Calculations on aluminium orthophosphate (space group P2<sub>1</sub>, No. 4) with HISS yield a computed min. direct gap of 8.333 eV.
With hybrid DFT (HSE06), we obtain for InPOTeSe2 (space group P1) a computed min. direct gap of 2.573 eV, an orientationally averaged effective hole mass (harmonic average) of 1.175 mₑ, a Hill shear modulus of 10.58 GPa, an E<sub>VRH</sub> of 25.87 GPa, a ν<sub>VRH</sub> of 0.222 and a longitudinal sound velocity v<sub>l</sub> (polycrystalline) of 2.626 km s⁻¹.
With hybrid DFT (HSE06), we obtain for Al<sub>2</sub>C<sub>2</sub>Sr (space group P-3m1, No. 164) a computed min. direct gap of 2.154 eV.
With evGW0@r2SCAN, we obtain for Ag<sub>2</sub>GeHgS<sub>3</sub>Te (space group Cm, No. 8) (remark: doubtful) a computed min. direct gap of 0.772 eV.
With DFT (PBEsol), we obtain for BBaSe<sub>3</sub> (space group P1, No. 1) (on the lattice of BaBS3) a computed min. direct gap of 1.133 eV.
Calculations on InN<sub>4</sub>Sc<sub>2</sub>Y (space group Pmmm, No. 47) (+1.5% biaxial strain in the (010) plane) with hybrid DFT (HSE06) yield a computed min. direct gap of 1.753 eV.
With DFT (r2SCAN), we obtain for Os<sub>3</sub>P<sub>2</sub>Ti<sub>2</sub> (space group R3m, No. 160) a computed min. direct gap of 0.262 eV.
Calculations on Cd3Zn2S4Se (space group R3m) (-1% uniaxial strain along [11-20]) with hybrid DFT (HSE06) yield a computed min. direct gap of 1.690 eV, an energy relative to the unstrained structure of 0.455 meV/atom and a σ (uniaxial, tension positive) of -0.614 GPa.
Calculations on BiIO<sub>2</sub>Zn (space group I4mm, No. 107) with DD-r2SCANH yield a computed min. direct gap of 3.372 eV.
Calculations on CaO<sub>2</sub>Zn (space group P3<sub>1</sub>21, No. 152) with DFT (r2SCAN) yield a computed min. direct gap of 2.927 eV.
With DD-r2SCANH, we obtain for Sr2ZnPbS4 (space group P2/m) a computed min. direct gap of 3.397 eV.
With MS-PBEl, we obtain for AlAs<sub>3</sub>NSb<sub>3</sub> (space group Cm, No. 8) (remark: doubtful: the gap is so narrow that the bands may be crossed or inverted) a computed min. direct gap of 0.243 eV.
With rSCAN, we obtain for GeSi<sub>3</sub> (space group P-4m2, No. 115) (+0.75% biaxial strain in the (001) plane) a computed min. direct gap of 0.777 eV.
Calculations on BTe (space group R-3m) with r2SCAN+D3(BJ) yield a computed min. direct gap of 2.683 eV.
With PBE0-1/3, we obtain for BiAlTe3 (space group P21/m) (remark: doubtful: the k-mesh, or the interpolation on it, may be too coarse) a computed min. direct gap of 1.875 eV.
Calculations on AlAsBiGa (space group P3m1, No. 156) (on the lattice of GaAlAsSb) with TASK yield a computed min. direct gap of 0.659 eV.
Calculations on Cd<sub>3</sub>S<sub>2</sub>Te<sub>2</sub>Zn (space group P3m1, No. 156) (at 6 GPa) with r2SCANh yield a computed min. direct gap of 1.145 eV.
Calculations on β-Cu2HgI4 (space group I-42m) (-3% uniaxial strain along [001]) with hybrid DFT (HSE06) yield a computed min. direct gap of 1.951 eV, an energy relative to the unstrained structure of 1.466 meV/atom and a σ (uniaxial, tension positive) of -0.440 GPa. In experiments on Cu2HgI4 (I-42m), the band gap is 1.96 eV (film, optical measurement).
With optB86b-vdW, we obtain for HfO<sub>8</sub>TiZr<sub>2</sub> (space group C222, No. 21) a computed min. direct gap of 3.001 eV.
With hybrid DFT (HSE06), we obtain for trigonal lithium metaniobate (+1.2% uniaxial strain along [0001]) a computed min. direct gap of 5.101 eV. In the lab, unstrained LiNbO3 (R3c) shows a smallest direct gap of 3.8 eV (single crystal, optical absorption).
With hybrid DFT (HSE06), we obtain for Al<sub>2</sub>B<sub>2</sub>GaN<sub>5</sub> (space group I-4m2, No. 119) a computed min. direct gap of 4.434 eV.
With HISS, we obtain for PbSe<sub>3</sub>TeZn<sub>3</sub> (space group P3m1, No. 156) (on the lattice of CdZn3Se3Te) a computed min. direct gap of 1.809 eV.
Calculations on RbPbI3 (space group I4/mcm) (on the lattice of CsPbI3) with DD-r2SCANH yield a computed min. direct gap of 2.865 eV.
Calculations on MgCdZnO3 (space group P3m1) (+0.75% uniaxial strain along [1-100]) with DD-r2SCANH yield a computed min. direct gap of 2.298 eV.